Measurements on Ni (Fm-3m) find a shear modulus of 80 GPa, a Poisson's ratio of 0.31 (polycrystal, 295 K), a longitudinal speed of sound of 5850 m/s, or 5.85 km/s and a transverse speed of sound of 3 km/s (polycrystal, 295 K). Measurements on Ni (fcc, Fm-3m) find a Young's modulus of 200 GPa (298 K). Within ADP (force field), hexagonal close-packed nickel is found to have a G_VRH of 69.76 GPa, an E_Hill of 182.5 GPa, an energy relative to fcc of 22.13 meV atom⁻¹, a ν (Hill average) of 0.308, a longitudinal wave speed c_L in a polycrystal of 5.314 km s⁻¹ and a transverse sound velocity v_t of the polycrystalline aggregate of 2.799 km s⁻¹. Ni6GaAl (P4/mmm) (+1.5% biaxial strain in the (001) plane) was studied in PBEsol, where its cell parameter a equals 3.576 Å, its c equals 6.913 Å, its ρ_calc equals 8.432 g/cc, its mean NN distance equals 2.486 Å, its shortest bond length from Ga to its first coordination sphere equals 2.488 Å and its maximum first-shell bond length around gallium equals 2.529 Å. Ta2AlNi (Pmm2) (at 8 GPa) was studied in PBEsol, where its atomic volume equals 14.5 Å^3/atom. MoNbN2 (P-6m2) was studied in MACE-MPA-0 (machine-learned potential), where its G_VRH equals 177.7 GPa, its E_Hill equals 467.8 GPa, its elastic stiffness c11 equals 645.7 GPa, its elastic stiffness c12 equals 289.5 GPa, its elastic stiffness c13 equals 268.8 GPa and its elastic stiffness c33 equals 901.1 GPa.